We ran PBEsol on monoclinic ordered Sn0.2Ge0.4Si0.4 [Cm, No. 8] (under biaxial strain of -2% in the (100) plane) and found that its unit-cell edge length a is 13.46 Å, its unit-cell edge length b is 3.982 Å, its unit cell dimension c is 9.760 Å, its density is 4.611 g/cm^3, its average nearest-neighbor distance ⟨d_NN⟩ is 2.411 Å and its minimum first-shell distance around Ge is 2.393 Å. We ran PBE on rhombohedral In2Ga5As7 [R3m, No. 160] and found that its unit-cell edge length a is 4.157 Å, its unit cell dimension c is 71.35 Å, its density is 5.144 g/cm^3, its average nearest-neighbor distance ⟨d_NN⟩ is 2.511 Å, its minimum first-shell distance around Ga is 2.481 Å and its maximum distance from Ga to its first-shell neighbors is 2.529 Å. We ran PBEsol on tetragonal PbSnO2Se [I4mm, No. 107] (under 9 GPa pressure) and found that its unit-cell edge length a is 3.639 Å, its unit cell dimension c is 11.90 Å, its density is 9.205 g/cm^3, its average nearest-neighbor distance ⟨d_NN⟩ is 2.335 Å, its minimum first-shell distance around Sn is 2.112 Å and its maximum distance from Sn to its first-shell neighbors is 2.112 Å. We ran PBEsol on Mg2ZnCdO4 [P-4m2] (-2% uniaxial strain along [110]) and found that its unit-cell edge length a is 3.300 Å, its unit cell dimension c is 9.421 Å, its density is 4.703 g/cm^3, its average nearest-neighbor distance ⟨d_NN⟩ is 2.002 Å, its minimum first-shell distance around O is 1.974 Å and its maximum distance from O to its first-shell neighbors is 2.188 Å. When orthorhombic Ag5CuIn2 [Pmm2, No. 25] is calculated with PBE, the unit-cell edge length a is 4.781 Å, the unit-cell edge length b is 5.901 Å, the unit cell dimension c is 5.177 Å, the density is 9.466 g/cm^3, the average nearest-neighbor distance ⟨d_NN⟩ is 2.906 Å and the minimum first-shell distance around In is 2.900 Å. When T′-praseodymium cuprate [I4/mmm, No. 139] (under biaxial strain of +0.5% in the (001) plane) is calculated with PBE, the unit-cell edge length a is 3.990 Å, the unit cell dimension c is 11.89 Å, the density is 7.180 g/cm^3, the average nearest-neighbor distance ⟨d_NN⟩ is 2.196 Å, the minimum first-shell distance around Cu is 1.995 Å and the maximum distance from Cu to its first-shell neighbors is 1.995 Å. Experimentally, unstrained Pr2CuO4 (I4/mmm) has a = 3.961, c = 12.22 Å (298 K, powder XRD). We ran PBE on orthorhombic Na2AgCuO4 [Amm2, No. 38] (under biaxial strain of +1.5% in the (100) plane) and found that its unit-cell edge length a is 5.647 Å, its unit-cell edge length b is 3.793 Å, its unit cell dimension c is 11.31 Å, its density is 3.858 g/cm^3, its average nearest-neighbor distance ⟨d_NN⟩ is 2.020 Å and its minimum first-shell distance around Na is 2.384 Å. When monoclinic In3Cu5O4 [Pm, No. 6] is calculated with PBE, the unit-cell edge length a is 5.063 Å, the unit-cell edge length b is 6.828 Å, the unit cell dimension c is 6.224 Å, the density is 5.734 g/cm^3, the average nearest-neighbor distance ⟨d_NN⟩ is 1.954 Å and the β (conventional cell) is 102.2 °. We ran PBEsol on rhombohedral ordered Sn0.125Si0.875C [R3m, No. 160] and found that its unit-cell edge length a is 3.140 Å, its unit cell dimension c is 61.85 Å, its density is 3.880 g/cm^3, its average nearest-neighbor distance ⟨d_NN⟩ is 1.894 Å, its minimum first-shell distance around C is 1.841 Å and its maximum distance from C to its first-shell neighbors is 2.042 Å. When a two-dimensional structure of HfMoS4 is calculated with PBEsol, the unit-cell edge length a is 3.280 Å, the unit-cell edge length b is 5.808 Å, the average nearest-neighbor distance ⟨d_NN⟩ is 2.434 Å, the thickness t measured between outermost atomic centres is 3.158 Å, the minimum first-shell distance around Hf is 2.493 Å and the maximum distance from Hf to its first-shell neighbors is 2.563 Å. When orthorhombic TiW [Cmmm, No. 65] (under biaxial strain of -2% in the (001) plane) is calculated with PBEsol, the unit-cell edge length a is 3.076 Å, the unit-cell edge length b is 4.417 Å, the unit cell dimension c is 4.521 Å, the density is 12.53 g/cm^3, the average nearest-neighbor distance ⟨d_NN⟩ is 2.691 Å and the minimum first-shell distance around W is 2.691 Å. When tetragonal MoGeSi [I4mm, No. 107] (+4.5% strain applied along the [110] axis) is calculated with PBE, the unit-cell edge length a is 3.346 Å, the unit cell dimension c is 8.030 Å, the density is 7.274 g/cm^3, the average nearest-neighbor distance ⟨d_NN⟩ is 2.622 Å, the minimum first-shell distance around Mo is 2.633 Å and the maximum distance from Mo to its first-shell neighbors is 2.772 Å. We ran PBE on TbMo3Fe9 [Imm2] and found that its unit-cell edge length a is 4.768 Å, its unit-cell edge length b is 8.567 Å and its unit cell dimension c is 8.591 Å. When trigonal Hg4S2SeTe [P3m1, No. 156] is calculated with PBE, the unit-cell edge length a is 4.403 Å, the unit cell dimension c is 28.93 Å, the density is 7.338 g/cm^3, the average nearest-neighbor distance ⟨d_NN⟩ is 2.654 Å, the minimum first-shell distance around S is 2.578 Å and the maximum distance from S to its first-shell neighbors is 2.659 Å. When AgAlTe2 [P-3m1] (-1.5% biaxial strain in the (0001) plane) is calculated with PBE, the unit-cell edge length a is 4.009 Å, the unit cell dimension c is 7.178 Å, the density is 6.483 g/cm^3, the average nearest-neighbor distance ⟨d_NN⟩ is 2.881 Å, the minimum first-shell distance around Al is 2.831 Å and the maximum distance from Al to its first-shell neighbors is 2.831 Å. When TaMnSi [Ima2] is calculated with PBE, the unit-cell edge length a is 7.021 Å, the unit-cell edge length b is 10.99 Å and the unit cell dimension c is 6.410 Å. When rhombohedral NaCu3O2 [R-3m, No. 166] (under 2.5 GPa pressure) is calculated with PBEsol, the unit-cell edge length a is 5.957 Å, the unit cell dimension c is 8.122 Å, the density is 4.902 g/cm^3 and the average nearest-neighbor distance ⟨d_NN⟩ is 1.865 Å. When zinc-blende mercury selenide [F-43m, No. 216] is calculated with PBEsol, the unit-cell edge length a is 6.146 Å, the density is 7.999 g/cm^3, the average nearest-neighbor distance ⟨d_NN⟩ is 2.661 Å, the minimum first-shell distance around Se is 2.661 Å and the maximum distance from Se to its first-shell neighbors is 2.661 Å. Experimentally, it has a = 6.085 Å (zincblende, 293 K) and a density of 8.25 g/cm³ (sphalerite). We ran r2SCAN on tetragonal SnGe2Te3 [P4/mmm, No. 123] and found that its unit-cell edge length a is 4.331 Å, its unit cell dimension c is 18.33 Å, its density is 6.247 g/cm^3, its average nearest-neighbor distance ⟨d_NN⟩ is 3.009 Å, its minimum first-shell distance around Sn is 3.063 Å and its maximum distance from Sn to its first-shell neighbors is 3.128 Å. When monoclinic TaNb5Mo6Al4 [C2, No. 5] (under biaxial strain of -1.2% in the (001) plane) is calculated with r2SCAN, the unit-cell edge length a is 7.060 Å, the unit-cell edge length b is 7.076 Å, the unit cell dimension c is 10.22 Å, the density is 8.643 g/cm^3, the average nearest-neighbor distance ⟨d_NN⟩ is 2.575 Å and the minimum first-shell distance around Ta is 2.570 Å. We ran PBE+U on monoclinic V2AgF8 [P21/c, No. 14] and found that its unit-cell edge length a is 5.934 Å, its unit-cell edge length b is 12.07 Å, its unit cell dimension c is 5.368 Å and its β (conventional cell) is 115.7 °. When orthorhombic MgCoO2 [Pmn21, No. 31] (under biaxial strain of +2% in the (010) plane) is calculated with PBEsol, the unit-cell edge length a is 3.294 Å, the unit-cell edge length b is 5.472 Å, the unit cell dimension c is 5.210 Å, the density is 4.075 g/cm^3, the average nearest-neighbor distance ⟨d_NN⟩ is 1.962 Å and the minimum first-shell distance around O is 1.957 Å. We ran PBEsol on HfTi3C2N2 [Pmm2] (-3% uniaxial strain along [010]) and found that its unit-cell edge length a is 3.090 Å, its unit-cell edge length b is 4.188 Å, its unit cell dimension c is 6.198 Å, its density is 7.744 g/cm^3, its average nearest-neighbor distance ⟨d_NN⟩ is 2.094 Å and its minimum first-shell distance around C is 2.094 Å. We ran PBE on α-quartz beryllium fluoride and found that its unit-cell edge length a is 4.843 Å, its unit cell dimension c is 5.300 Å, its density is 2.175 g/cm^3 and its average nearest-neighbor distance ⟨d_NN⟩ is 1.574 Å. As measured, BeF2 (P3121) has a = 4.739, c = 5.188 Å (single crystal, 100 K, single-crystal X-ray diffraction). As measured, BeF2 (amorphous, glass) has a density of 1.982 g/cm³.